{"compound": "TaGaBa₂O₆", "space_group": "Fm3̄m", "method": "r2SCAN", "mean atomic volume [Å^3/atom]": 13.1}
{"compound": "Cu2Al2S3Te", "space_group": "C2", "system": "+2.25% biaxial strain in the (100) plane", "method": "r2SCAN", "mean atomic volume [Å^3/atom]": 20.7}
{"compound": "MoMgN₂", "space_group": "P6₃/mmc", "system": "(0001)-plane biaxial strain: +3%", "method": "r2SCAN", "mean atomic volume [Å^3/atom]": 10.1, "observed": "unstrained MoMgN2 (P63/mmc): volume 9.68 Å³/atom (298 K, diffraction)"}
{"compound": "Sn₃Sb₂", "space_group": "P3̄m1", "method": "r2SCAN", "mean atomic volume [Å^3/atom]": 30.7}
{"compound": "AuK₂BrCl₃", "space_group": "Amm2", "method": "MACE-MPA-0 (machine-learned potential)", "mean atomic volume [Å^3/atom]": 33.0}
{"compound": "HfSiO4", "space_group": "I41/amd", "system": "+1% biaxial strain in the (110) plane", "method": "r2SCAN0", "mean atomic volume [Å^3/atom]": 10.7, "observed": "unstrained HfSiO4 (I41/amd): volume 10.73 Å³/atom (diffraction)"}
{"compound": "Mg₂NaCsAs₂", "space_group": "P4mm", "method": "r2SCAN", "mean atomic volume [Å^3/atom]": 29.2}
{"compound": "Al₂AuLiS₄", "space_group": "I4̄", "method": "PET-MAD-S 1.6 (machine-learned potential)", "mean atomic volume [Å^3/atom]": 20.4}
{"compound": "half-Heusler CuCdSb", "method": "BEEF-vdW", "mean atomic volume [Å^3/atom]": 22.3}
{"compound": "Ga₅InP₆", "space_group": "P31m", "method": "r2SCAN", "mean atomic volume [Å^3/atom]": 21.1}
{"compound": "Ba₃GeSe₅", "space_group": "I4/mcm", "method": "PBEsol", "mean atomic volume [Å^3/atom]": 29.5}
{"compound": "Cu₂Ni", "space_group": "P3̄m1", "method": "r2SCAN+rVV10", "mean atomic volume [Å^3/atom]": 10.9}
{"compound": "CdSiF₆", "space_group": "R3̄", "system": "(101̄0)-plane biaxial strain: +1%", "method": "r2SCAN", "mean atomic volume [Å^3/atom]": 12.4}
{"compound": "AlSc₆N₇", "space_group": "Immm", "system": "(001)-plane biaxial strain: +1.6%", "method": "PBEsol", "mean atomic volume [Å^3/atom]": 11.1}
{"compound": "AgRbBr₂", "space_group": "R3̄m", "method": "r2SCAN", "mean atomic volume [Å^3/atom]": 31.3}
{"compound": "Sn₂La₄Ca₂AsN", "space_group": "I4/mmm", "method": "HSE06", "mean atomic volume [Å^3/atom]": 29.9}
{"compound": "BiCa₄Te₂Br", "space_group": "I4/mmm", "system": "under an applied pressure of 0.5 GPa", "method": "r2SCAN", "mean atomic volume [Å^3/atom]": 31.9}
{"compound": "SnZrRa₂O₆", "space_group": "Fm3̄m", "method": "r2SCAN", "mean atomic volume [Å^3/atom]": 14.9}
{"compound": "AuAsS", "space_group": "Pnma", "method": "HSE06", "mean atomic volume [Å^3/atom]": 22.8}
{"compound": "SeF₄", "space_group": "P2₁", "method": "vdW-DF-cx", "remark": "doubtful: it relaxed to a cell whose proportions differ from the given one's by over 8%", "mean atomic volume [Å^3/atom]": 14.0}
{"compound": "InCl", "space_group": "Cmcm", "method": "PBEsol", "mean atomic volume [Å^3/atom]": 27.6, "observed": "InCl (P213): volume 29.56 Å³/atom (diffraction)"}
{"compound": "Rh₃P₂", "space_group": "P4̄m2", "method": "HSEsol", "mean atomic volume [Å^3/atom]": 13.3}
{"compound": "In4Se3S", "space_group": "R3m", "system": "-1% uniaxial strain along [11-20]", "method": "HSE06+D3(BJ)", "mean atomic volume [Å^3/atom]": 27.3}
{"compound": "In₅P₄Sb", "space_group": "I4̄m2", "system": "(001)-plane biaxial strain: -1%", "method": "r2SCAN", "mean atomic volume [Å^3/atom]": 27.2}
{"compound": "ottemannite (Sn₂S₃)", "system": "+0.5% [010] uniaxial strain", "method": "PBEsol", "mean atomic volume [Å^3/atom]": 22.9, "observed": "unstrained Sn2S3 (Pnma): volume 23.28 Å³/atom (diffraction)"}
{"compound": "MgAlIn2", "space_group": "I-4m2", "system": "-1.5% biaxial strain in the (001) plane", "method": "LDA", "mean atomic volume [Å^3/atom]": 20.7}
{"compound": "Al3AsSb2", "space_group": "I-4m2", "system": "-3% uniaxial strain along [001]", "method": "r2SCAN", "mean atomic volume [Å^3/atom]": 26.9}
{"compound": "Ga₂NiHf₆", "space_group": "P6̄2m", "method": "PET-OMat-S (machine-learned potential)", "mean atomic volume [Å^3/atom]": 19.4}
{"compound": "AgCs₄I₃", "space_group": "Cmmm", "system": "under an applied pressure of 8 GPa", "method": "r2SCAN", "mean atomic volume [Å^3/atom]": 38.2}
{"compound": "Al₂InBN₄", "space_group": "P4̄2m", "system": "+1.2% [001] uniaxial strain", "method": "PBEsol", "mean atomic volume [Å^3/atom]": 10.3}
{"compound": "NiNb₂", "space_group": "P6₃/mmc", "method": "PBEsol", "mean atomic volume [Å^3/atom]": 15.2}
{"compound": "HgAg₂GeTe₄", "space_group": "I4̄", "system": "(001)-plane biaxial strain: +0.75%", "method": "HSE06", "mean atomic volume [Å^3/atom]": 32.6}